Task: estimate the DFT (PBEsol) result for a neutral Ga interstitial in InGaAl2N4 in Pmm2 (32-atom cell).
Answer: largest displacement of a host atom 0.916 Å

Q: What does DFT (PBE) give for the (001) surface of SnSi2O6 in C2/c (10.2 Å film)?
A: The surface formation energy is 1.54 J/m2.

Task: estimate the WC result for arsenic incorporated on the sulfur sublattice in tetragonal CuLaOS in P4/nmm (25% As-doped).
Answer: calculated maximum bandgap in the neighbourhood of the Fermi energy 1.383 eV and calculated energy of the lowest unoccupied state relative to the highest occupied state 0.000 eV
Experiment gives undoped CuLaOS (P4/nmm) a band gap of 3.1 eV.

Task: estimate the PET-OMat-S (machine-learned potential) result for the (010) orthorhombic ordered AlP₀.₄As₀.₄Sb₀.₂ surface in Imm2 (4.0 Å slab).
Answer: surface formation energy 0.57 J/m2

Q: What does DFT-LDA give for SrLaCuO4 in I4mm?
A: The unit-cell parameter a is 3.783 Å, the c-axis length is 12.18 Å, the mass per unit volume is 6.744 g/cm^3, the mean nearest-neighbor separation is 2.067 Å and the shortest nearest-neighbor distance is 1.894 Å.

Q: What does DFT (PBE) give for Cu3CdAl8 in Cmmm?
A: The mean density of states in a window of roughly ±0.4 eV centred on E_F is 0.272 states/eV per atom.

Task: estimate the r²SCAN+D4 result for a freestanding sheet of monoclinic InBi₄SbTe₉ in Cm (1 layer thick) (remark: doubtful).
Answer: ionization energy 5.39 eV

Q: What does PBE+D3 give for the (10-10) surface of wurtzite ZnO in P63mc (8.4 Å film)?
A: The surface formation energy is 1.35 J/m2.

Task: estimate the HSE06@PBE result for YLuF6 in P2/m.
Answer: calculated maximum bandgap in the neighbourhood of the Fermi energy 9.836 eV and calculated energy of the lowest unoccupied state relative to the highest occupied state 9.836 eV

Q: What does r²SCAN+rVV10 give for a neutral O vacancy (site 2 of 2) in ZnFe2HfO6 in R3 (40-atom cell, from the pure elements) (remark: doubtful: it includes the strain energy of another functional's geometry)?
A: The E_f is 5.15 eV.

Q: What does SevenNet-0+D3(BJ) (machine-learned potential) give for cubic NbKO₃?
A: The atomic volume is 13.1 A^3/atom.
Measurements on NbKO3 (P4mm) find a volume of 12.98 Å³/atom (diffraction).

Q: What does DFT (PBEsol) give for the (11-20) wurtzite InAs surface in P6₃mc (6.4 Å slab)?
A: The surface formation energy is 0.52 J/m2.
As measured, InAs (F-43m) has a surface energy of 0.43 J/m² (single crystal, (110) face, indentation).